| Formula | Space group | System | Theory | Remark | Result | experiment |
|---|---|---|---|---|---|---|
| SnGeO4 | Cmmm | - | PBEsol | - | unit-cell edge length a 6.450 Å; cell length b 6.562 Å; cell length c 3.060 Å; calculated density 6.547 g/cm^3; mean nearest-neighbour distance 1.929 Å | - |
| Si5C4Ge | P3m1 | under an applied pressure of 4 GPa | PBEsol | - | density of states within about 0.2 eV of the Fermi energy 0.196 states/eV per atom | - |
| TiSi2-type titanium digermanide | - | - | PBEsol | - | density of states within about 0.2 eV of the Fermi energy 0.356 states/eV per atom | - |
| TiPtTe4 | P2/m | at 2 GPa | vdW-DF2 | - | net spin moment 0.04 μ_B/atom | - |
| SrMgBr4 | P4/mmm | - | r2SCAN | - | calculated direct gap Eg,dir 2.767 eV | - |
| Fe2Ni | Cmme | - | optB86b-vdW | - | heat of formation 0.02 eV atom⁻¹ | - |
| FeB-type titanium monosilicide | Pnma | - | SCAN | - | density of states within about 0.2 eV of the Fermi energy 0.254 states/eV per atom | - |
| SiGe5N8 | Pm | (010) in-plane biaxial strain of +1.5%, no out-of-plane cell relaxation | LDA | doubtful | hole effective mass mh* harmonically averaged over directions 5.457 mₑ | - |
| NbWTe4 | P-6m2 | - | PBEsol | - | density of states within about 0.2 eV of the Fermi energy 0.581 states/eV per atom | - |
| ScYAl2O6 | P-3m1 | under an applied pressure of 2.5 GPa | MACE-MPA-0 (machine-learned potential) | - | average volume per atom 11.2 Å³ per atom | - |
| Ta3Nb5P8 | P3m1 | - | LAK | - | density of states within about 0.4 eV of the Fermi energy 0.209 states/eV per atom | - |
| nickel monosilicide (NiSi) | P63/mmc | - | PBEsol | - | density of states at the Fermi level 0.469 states/eV per atom; mean Fermi velocity ⟨vF⟩ 7.169 10⁵ m/s; relative energy vs. the Pnma polymorph 549.2 meV per atom | - |
| Bi3As5 | R3m | - | PBEsol | without LO-TO splitting | top zone-centre optical mode 208 cm⁻¹ | - |
| 2H-zinc selenide | - | - | HSE06 | - | calculated direct gap Eg,dir 2.554 eV | band gap = 2.8 eV (wurtzite) |
| pyrochlore La2Hf2O7 | Fd-3m | - | PBE0@PBE | - | calculated band-gap energy 6.87 eV | La2Hf2O7 (Fd-3m): band gap = 5.6 eV (film, photoconductivity) |
| silicon carbide (SiC) | Imm2 | - | optB88-vdW | - | average volume per atom 10.9 Å³ per atom | SiC (R3m): volume = 10.33 Å³/atom (diffraction) |
| NaLiS2 | P3m1 | (0001) in-plane biaxial strain of -0.75% | PET-OMat-S (machine-learned potential) | - | average volume per atom 19.5 Å³ per atom | - |
| Zn8S5Se3 | P3m1 | (0001) in-plane biaxial strain of -2% | r2SCAN | - | CBM effective mass 0.17 mₑ | - |
| Y2CdP2Br2 | R3m | (0001) in-plane biaxial strain of +1.5% | HSE06 | - | calculated band-gap energy 1.22 eV | - |
| AuCu3-type YSn3 | Pm-3m | in the unit cell of YIn3 | MACE-MPA-0 (machine-learned potential) | - | bulk modulus K 81 GPa | - |
| zirconium diselenide (ZrSe2) | P-3m1 | uniaxial [1-100] strain of -2% | LAK | - | calculated band-gap energy 0.34 eV | unstrained ZrSe2 (P-3m1): band gap = 1.12 eV (single crystal, optical absorption) |
| CdHg4SeTe4 | R-3m | - | MACE-MPA-0 (machine-learned potential) | - | wavenumber of the lowest-lying optical phonon at the Brillouin zone centre (negative if imaginary) -57.88 cm⁻¹ | - |
| dinickel silicide (Ni2Si) | Fm-3m | - | r2SCAN | - | heat of formation -0.38 eV atom⁻¹ | Ni2Si (Pnma): formation enthalpy = -33.6 kcal/mol (298 K) |
| PtTe | R-3m | - | LDA | - | density of states within about 0.2 eV of the Fermi energy 0.491 states/eV per atom; mean Fermi velocity ⟨vF⟩ 7.978 10⁵ m/s | - |